DFT results

At the vdW-DF3-opt1 level, AuBiOTe (Cmme) (at 1.5 GPa) shows a density of states within about 0.2 eV of the Fermi level of 0.020 states/eV per atom.

According to r²SCAN+D3(BJ), TaScO4 (#15) (-3.6% biaxial strain in (001), no Poisson relaxation) has a calculated band gap of 4.3 eV.

At the hybrid DFT (HSE06) level, Y3TaN4 (Cmmm) (on the lattice of Sc3TaN4) shows a density of states within about 0.2 eV of the Fermi level of 0.162 states/eV per atom.

According to r²SCAN+D3(BJ)-ATM, LaAgO2 (P63/mmc) has a volume of 19 Å³ per atom.

At the hybrid DFT (HSE06) level, Cd8PtCu3 (#221) shows a density of states within about 0.4 eV of the Fermi level of 0.358 states/eV per atom, a highest zone-centre vibration of the computed cell of 159.7 cm⁻¹ and an energy of mixing from PtCd2 and CuCd2 in the Fm-3m structure of 7.266 meV/atom.

At the DFT (r2SCAN) level, Hf3ZrPd2 (P4mm) shows a lattice constant a of 3.286 Å, a lattice constant c of 10.81 Å, a density of 11.95 g/cm³, a mean distance to the nearest neighbour of 2.874 Å and a mean distance from Zr to its 14 nearest neighbours of 3.161 Å.

At the vdW-DF-cx level, Ba4SbTe2I (#139) shows a lowest optical phonon at the zone centre (negative if imaginary) of 35.74 cm⁻¹.

According to DFT (LDA), Mg4SeTe3 (R3m) has a volume of 31 Å³ per atom.

According to DFT (r2SCAN), LaTeO3F (#2) (+0.5% strain applied along the [100] axis) has a static dielectric constant of 9.

According to r²SCAN+SOC, TaVNi6 (Cmmm) has a density of states within about 0.2 eV of the Fermi level of 0.525 states/eV per atom.

At the PET-MAD-S 1.6 (machine-learned potential) level, TaCu3S3Te (#160) shows a shear modulus (Hill average) of 24.64 GPa, a Young's modulus (Hill average) of 61.32 GPa, an elastic constant C11 of 66.90 GPa, an elastic constant C12 of 20.23 GPa, an elastic constant C13 of 29.35 GPa and an elastic constant C33 of 69.51 GPa.

At the BEEF-vdW level, WB2 (Pmmn) shows a formation energy of -0.3 eV per atom.

According to mBEEF, ScLaCN2O2 (#156) has a volume of 14 Å³ per atom.

At the HSE06+D3 level, W2ZrO8 (#164) (remark: doubtful: two programs disagree under rVV10) shows a volume of 17 Å³ per atom. Experimentally, W2ZrO8 (P213) has a volume of 17.44 Å³/atom (diffraction).

At the r²SCAN+SOC level, InGaBi2 (I-42d) shows a formation energy of 0.0 eV per atom.

According to optB88-vdW, Al2InBN4 (#111) (+3% biaxial strain in (001), no Poisson relaxation) has a calculated smallest direct gap of 1.633 eV.

At the HISS level, Al2Tl2SSe3 (P3m1) (-2% biaxial strain in the (0001) plane) shows a volume of 22 Å³ per atom.

According to DFT-PBEsol, Ag3Au2 (#166) has an elastic constant C33 of 207.9 GPa, an elastic constant C44 of 27.46 GPa, a Poisson's ratio (Hill average) of 0.390, a longitudinal speed of sound in a polycrystal of 3.630 km/s, a transverse speed of sound in a polycrystal of 1.540 km/s and an elastic Debye temperature of 202.6 K.

At the DFT (LDA) level, Al2GaP3 (#21) shows a calculated smallest direct gap of 1.504 eV.

According to r²SCAN+rVV10, InZnRu6V4 (#139) has a density of states within about 0.4 eV of the Fermi level of 0.776 states/eV per atom and an energy of mixing from V2Ru3Zn and V2Ru3In in the P4/mmm structure of 2.264 meV/atom.

According to MACE-MPA-0 (machine-learned potential), Ba4Pt2ZnCuSb4 (Imm2) has a bulk modulus of 44 GPa.

According to DFT-PBEsol, VHfSi2O7 (#5) (P = 1.5 GPa) has a volume of 11 Å³ per atom.

According to DFT (r2SCAN), Ti4NiAg (Cmmm) has a formation energy of -0.1 eV per atom.

According to DFT (LDA), Ti3AlC (Pm-3m) (remark: without LO-TO splitting) has a highest zone-center phonon of 727 cm⁻¹.

According to hybrid DFT (HSE06), SnSrC (#129) (at the lattice parameters of SrSnN) has a calculated band gap of 0.0 eV.

At the DFT-PBEsol level, VMo2HfC4 (#139) (at the lattice parameters of HfNb2VC4) shows a density of states within about 0.2 eV of the Fermi level of 0.558 states/eV per atom.

According to SevenNet-0 (machine-learned potential), VAl (P21/m) has a formation energy of -0.2 eV per atom.

At the hybrid DFT (HSE06) level, Al6Mn3VNb2 (#44) shows a calculated band gap of 0.5 eV.

According to DFT (r2SCAN), BiCdTlCl6 (#149) (remark: without LO-TO splitting) has a highest zone-center phonon of 248 cm⁻¹.

According to HISS, ZnSrSi (#194) (at the lattice parameters of BaZnSi) (remark: without LO-TO splitting) has a highest zone-center phonon of 262 cm⁻¹.

According to SevenNet-0 (machine-learned potential), AuAgPt2 (#10) has a volume of 17 Å³ per atom.

At the DFT-PBEsol level, La2AgC3O9F (#187) shows a static dielectric constant of 12.